{"compound": "NiIn₂TiO₆", "space_group": "R3, no. 146", "method": "HSE", "calculated E_gap [eV]": 3.86}
{"compound": "Hf₂NiCu₃Ga₂", "space_group": "P3m1, no. 156", "method": "r²SCAN", "calculated E_gap [eV]": 0.00}
{"compound": "Rb₃InOS₂", "space_group": "C2/m, no. 12", "method": "HSE", "calculated E_gap [eV]": 3.12}
{"compound": "CdZn₂Te₃", "space_group": "Cc, no. 9", "method": "HSE", "calculated E_gap [eV]": 2.01}
{"compound": "Rb2Cu2ThTe4", "space_group": "C2/m", "method": "HSE", "calculated E_gap [eV]": 1.00}
{"compound": "LiNb3O8", "space_group": "P21/c", "method": "HSE", "calculated E_gap [eV]": 4.64, "observed": "band gap 3.89 eV (powder, optical absorption edge)"}
{"compound": "SrPbGa₄O₈", "space_group": "Imm2, no. 44", "method": "r²SCAN", "calculated E_gap [eV]": 3.91}
{"compound": "Rh₃Be₅", "space_group": "Cmmm, no. 65", "method": "r²SCAN", "calculated E_gap [eV]": 0.00}
{"compound": "Cd₂Sn₂SbP₃", "space_group": "C2, no. 5", "method": "GW (G0W0 from r2SCAN)", "calculated E_gap [eV]": 0.75}
{"compound": "Ca₄P", "space_group": "Pm3̄m, no. 221", "method": "r2SCAN+rVV10", "calculated E_gap [eV]": 0.00}
{"compound": "Cs₂ReClF₆", "space_group": "C2/m, no. 12", "method": "HSE", "calculated E_gap [eV]": 1.68}
{"compound": "Cs2CaInSb2", "space_group": "Ibam", "method": "r2SCAN+rVV10", "calculated E_gap [eV]": 0.00}
{"compound": "Ru(CO)₃(BF₄)₂·3H₂O", "space_group": "R3̄, no. 148", "method": "HSE", "calculated E_gap [eV]": 6.19}
{"compound": "ZrCl", "space_group": "R-3m", "method": "HSE", "calculated E_gap [eV]": 0.00}
{"compound": "Ca₂Pd₆Ge", "space_group": "R3̄m, no. 166", "method": "HSE", "calculated E_gap [eV]": 0.00}
{"compound": "MgHfIrPd", "space_group": "F4̄3m, no. 216", "method": "r²SCAN", "calculated E_gap [eV]": 0.00}
{"compound": "Ba₈AsP₃Br₄", "space_group": "R3̄m, no. 166", "method": "HSE", "calculated E_gap [eV]": 1.82}
{"compound": "Mn3OF5", "space_group": "P1", "method": "HSE", "calculated E_gap [eV]": 1.71}
{"compound": "CeRhSe₃", "space_group": "Pnma, no. 62", "method": "HSE", "calculated E_gap [eV]": 0.74}
{"compound": "tetragonal CsN₃", "method": "r²SCAN", "calculated E_gap [eV]": 4.65}
{"compound": "LiBa₄Mo₂N₇", "space_group": "P2/c, no. 13", "method": "HSE", "calculated E_gap [eV]": 2.84}
{"compound": "C₄H₈CdO₆", "space_group": "P2₁/c, no. 14", "method": "HSE", "calculated E_gap [eV]": 6.27}
{"compound": "Ru3CuGa4", "space_group": "Pmmm", "method": "r²SCAN", "calculated E_gap [eV]": 0.00}
{"compound": "HgPu₂F₇", "space_group": "Cmmm, no. 65", "method": "HSE", "calculated E_gap [eV]": 0.00}